DFT results

Q: What does hybrid DFT (HSE06) give for W3MoO12 (space group P4mm)?
A: The theoretical widest DOS gap near the Fermi level E$_{F}$ is 1.071 eV and the theoretical energy separation between the highest filled and lowest empty states is 1.071 eV.

Q: What does r2SCAN+D3(BJ) give for V$_{\mathrm{Sb}}^{0}$ (site 5 of 5) in BiSb$_{5}$Te$_{9}$ (space group P1) (30 atoms/cell)?
A: The theoretical widest DOS gap near the Fermi level E$_{F}$ is 0.581 eV and the theoretical energy separation between the highest filled and lowest empty states is 0.000 eV.

Task: estimate the DFT-PBE result for Si$_{3}$Ge$_{3}$N$_{8}$ (space group Pm).
Answer: theoretical widest DOS gap near the Fermi level E$_{F}$ 3.331 eV and theoretical energy separation between the highest filled and lowest empty states 3.331 eV

Q: What does DFT-PBE give for Sb$_{\mathrm{Se}}$ in Cd$_{2}$SSe (space group R3m) (14.3% Sb doping) (remark: doubtful: the moment doesn't fit the electron count, so bands are partly filled on this k-mesh)?
A: The theoretical widest DOS gap near the Fermi level E$_{F}$ is 0.304 eV and the theoretical energy separation between the highest filled and lowest empty states is 0.000 eV.

Q: What does DFT-PBEsol give for ZnSiO$_{3}$ (space group Ibam)?
A: The theoretical widest DOS gap near the Fermi level E$_{F}$ is 3.427 eV and the theoretical energy separation between the highest filled and lowest empty states is 3.427 eV.

Q: What does DFT (LDA) give for Sc$_{3}$GaAl$_{2}$N$_{6}$ (space group P1)?
A: The theoretical widest DOS gap near the Fermi level E$_{F}$ is 2.531 eV and the theoretical energy separation between the highest filled and lowest empty states is 2.531 eV.

Task: estimate the AM05 result for Al$_{2}$Se$_{3}$ (space group R3).
Answer: theoretical widest DOS gap near the Fermi level E$_{F}$ 0.998 eV and theoretical energy separation between the highest filled and lowest empty states 0.998 eV
When Al2Se3 (α) is measured, the band gap is 3.1 eV.

Q: What does HSE03 give for P$_{\mathrm{Se}}$ in Janus SnSSe (space group P3m1) (1-in-9 doping, with +0.75% equibiaxial strain parallel to (0001))?
A: The theoretical widest DOS gap near the Fermi level E$_{F}$ is 0.663 eV, the theoretical energy separation between the highest filled and lowest empty states is 0.040 eV and the largest single-site spin moment (m$_{max}$) is 0.140 μ_B.
In the lab, SnSSe (alloy, P-3m1) shows a band gap of 1.59 eV (nanostructure, diffuse reflectance).

Task: estimate the hybrid DFT (HSE06) result for Ge$_{\mathrm{Si}}^{0}$ in GeSi$_{2}$N$_{4}$ (space group I$\bar{4}$2d) (28 atoms/cell).
Answer: theoretical widest DOS gap near the Fermi level E$_{F}$ 4.490 eV and theoretical energy separation between the highest filled and lowest empty states 4.490 eV

Task: estimate the DFT (LDA) result for N$_{\mathrm{C}}$ (site 6 of 7) in 21R-SiC (14.3% N doping).
Answer: theoretical widest DOS gap near the Fermi level E$_{F}$ 0.798 eV and theoretical energy separation between the highest filled and lowest empty states 0.000 eV
In experiments on undoped SiC (21R, R3m), the band gap is 2.86 eV (exciton energy gap, at 4.2 or 6 K).

Q: What does PBE0 give for a neutral O vacancy (3-fold site) in CuTaO3 (space group Cmcm) (30-atom cell)?
A: The theoretical widest DOS gap near the Fermi level E$_{F}$ is 3.719 eV and the theoretical energy separation between the highest filled and lowest empty states is 3.719 eV.
In experiments on undoped CuTaO3 (R-3c), the band gap is 2.23 eV (powder, diffuse reflectance).

Task: estimate the revPBE result for P substituting for S in a sheet of MoSTe (8.33% P).
Answer: theoretical widest DOS gap near the Fermi level E$_{F}$ 0.727 eV and theoretical energy separation between the highest filled and lowest empty states 0.117 eV

Task: estimate the HSE06@PBE result for xenotime YPO$_{4}$.
Answer: theoretical widest DOS gap near the Fermi level E$_{F}$ 7.987 eV and theoretical energy separation between the highest filled and lowest empty states 7.987 eV
Experiment gives YPO4 (I41/amd) an optical gap of 8.55 eV (powder, 7 K, exciton peak in VUV luminescence excitation spectrum).

Q: What does HSE06@PBE give for V$_{\mathrm{O}}^{0}$ (site 1 of 3) in GeSi$_{2}$O$_{6}$ (space group C2) (36 atoms/cell)?
A: The theoretical widest DOS gap near the Fermi level E$_{F}$ is 6.299 eV and the theoretical energy separation between the highest filled and lowest empty states is 6.299 eV.

Q: What does HSE06@PBE give for V$_{\mathrm{F}}^{0}$ in rutile MgF$_{2}$ (biaxial ε$_{∥}$ = +1.5% on (001), 24 atoms/cell)?
A: The theoretical widest DOS gap near the Fermi level E$_{F}$ is 6.142 eV, the theoretical energy separation between the highest filled and lowest empty states is 1.326 eV, the total magnetization of the cell is 1 μ_B and the largest single-site spin moment (m$_{max}$) is 0.039 μ_B.
As measured, undoped MgF2 (P42/mnm) has an optical gap of 11.8 eV (single crystal, approximate one-photon absorption edge).

Q: What does DFT-PBE give for V$_{\mathrm{Hf}}^{0}$ (next to 4 S and 2 Se) in a sheet of HfSSe (27 atoms/cell)?
A: The theoretical widest DOS gap near the Fermi level E$_{F}$ is 1.465 eV and the theoretical energy separation between the highest filled and lowest empty states is 1.465 eV.

Q: What does revPBE give for a neutral P vacancy (next to 3 Ga and 1 In) in InGaP2 (space group P3m1) (36-atom cell)?
A: The theoretical widest DOS gap near the Fermi level E$_{F}$ is 0.343 eV and the theoretical energy separation between the highest filled and lowest empty states is 0.000 eV.
In the lab, InGaP2 (phase not stated) shows a band gap of 1.83 eV (p-type).

Task: estimate the B3LYP result for Zn$_{\mathrm{Cd}}$ in CdS (space group P$\bar{3}$m1) (substitution level 1/18).
Answer: theoretical widest DOS gap near the Fermi level E$_{F}$ 2.010 eV and theoretical energy separation between the highest filled and lowest empty states 2.010 eV
In experiments on undoped CdS (P63mc), the band gap is 2.58 eV (at 1.3 K).

Q: What does r2SCAN+D3(BJ) give for SbBr$_{3}$ (space group R$\bar{3}$)?
A: The theoretical widest DOS gap near the Fermi level E$_{F}$ is 2.895 eV and the theoretical energy separation between the highest filled and lowest empty states is 2.895 eV.

Q: What does hybrid DFT (HSE06) give for GeSi$_{3}$ (space group R3m) (+1.5% biaxial epitaxial strain on (0001), i.e. {111} referred to the cubic parent cell)?
A: The theoretical widest DOS gap near the Fermi level E$_{F}$ is 1.134 eV and the theoretical energy separation between the highest filled and lowest empty states is 1.134 eV.

Task: estimate the r2SCAN+D4 result for Ga$_{4}$Te$_{2}$SeS (space group P3m1).
Answer: theoretical widest DOS gap near the Fermi level E$_{F}$ 0.644 eV and theoretical energy separation between the highest filled and lowest empty states 0.644 eV

Q: What does HSE06@PBE give for V$_{\mathrm{O}}^{0}$ (next to 2 Hf) in HfZrO$_{4}$ (space group P$\bar{4}$m2) (24 atoms/cell)?
A: The theoretical widest DOS gap near the Fermi level E$_{F}$ is 3.664 eV and the theoretical energy separation between the highest filled and lowest empty states is 2.173 eV.

Task: estimate the HSE06@PBE result for a neutral Ge-on-Si antisite (site 4 of 4) in SiGe (space group Pm) (32-atom cell).
Answer: theoretical widest DOS gap near the Fermi level E$_{F}$ 0.872 eV and theoretical energy separation between the highest filled and lowest empty states 0.872 eV
When Si0.5Ge0.5 (alloy, amorphous) is measured, the optical gap is 1.43 eV (film, hydrogenated a-Si,Ge:H, about 50 at.% Ge, magnetron sputtered, Tauc plot).

Q: What does HSEsol give for In4Ga3As7 (space group Cm)?
A: The theoretical widest DOS gap near the Fermi level E$_{F}$ is 0.369 eV and the theoretical energy separation between the highest filled and lowest empty states is 0.369 eV.